| Formula | Symmetry | System | Method | Remark | V/N [Å³/atom] | expt. |
|---|---|---|---|---|---|---|
| AsSbSeTe2 | C2 | - | DFT-PBEsol | - | 28.2 | - |
| Bi₂Sr₃ | No. 148 | - | PET-MAD-S 1.6 (machine-learned potential) | - | 40.6 | - |
| MoNbC₂ | No. 187 | - | MACE-MPA-0 (machine-learned potential) | - | 11.0 | - |
| SnCuBaF₆ | No. 5 | - | DFT-r2SCAN | - | 18.0 | - |
| C₇H₁₆F₃NO₃S | No. 2 | at 1 GPa | PET-OMAD-S+D3(BJ) (machine-learned potential) | - | 8.7 | C7H16F3NO3S (P-1) at ambient pressure: volume = 10.01 Å³/atom (173 K, diffraction) |
| Al₃Ga₂N₄P | No. 119 | - | DFT-r2SCAN | - | 12.2 | - |
| LaFI₂ | No. 160 | - | r2SCAN+D3(BJ) | - | 31.3 | - |
| SiSSe | No. 6 | - | r2SCAN+D3(BJ) | - | 22.9 | - |
| C₄H₁₀Cl₂N₁₀Zn | No. 15 | at 4 GPa | rVV10 | - | 9.3 | C4H10Cl2N10Zn (C2/c) at ambient pressure: volume = 11.06 Å³/atom (120 K, diffraction) |
| WTa₃B₃ | No. 160 | at 6 GPa | MACE-MPA-0 (machine-learned potential) | - | 12.5 | - |
| AgF₂H | No. 166 | -1% equibiaxial strain in (0001) | DFT (LDA) | - | 13.2 | - |
| RhFeBaO₆ | No. 149 | at 1.5 GPa | r2SCAN-L | doubtful | 13.9 | - |
| B₅AlP₅As | No. 156 | - | GFN1-xTB (tight binding) | - | 13.6 | - |
| Hg₄ZnMgS₆ | No. 8 | - | DFT-PBEsol | - | 23.8 | - |
| PtZrHfSe₆ | No. 8 | - | r2SCAN+rVV10 | - | 24.1 | - |
| Ga₃PAs₂ | No. 119 | - | PET-OMat-S (machine-learned potential) | - | 22.8 | - |
| AgLi₂F₃ | No. 164 | at 1.5 GPa | DFT-HSE06 | - | 10.0 | - |
| ScNaAs₂O₇ | No. 5 | - | DFT-r2SCAN | - | 13.1 | - |
| WV₃Si₂C₆ | No. 156 | P3m1 configuration, 0% heteroatomic pairs | DFT-PBEsol | - | 11.2 | - |
| ordered In₀.₆Sc₀.₄N | No. 12 | +1% strain applied along the [001] axis | PET-OMAD-S (machine-learned potential) | - | 12.1 | - |
| TaZr₅ | No. 189 | - | DFT-PBEsol | - | 21.6 | - |
| ZnBeSe₂ | No. 1 | - | DFT-r2SCAN | - | 19.8 | - |
| Ga₄Ba₃Ge₂ | No. 12 | -0.75% equibiaxial strain in (001) | MACE-MPA-0 (machine-learned potential) | - | 27.9 | - |
| ordered BaIn₀.₅Al₀.₅ | No. 160 | - | PET-OMat-S (machine-learned potential) | - | 45.6 | - |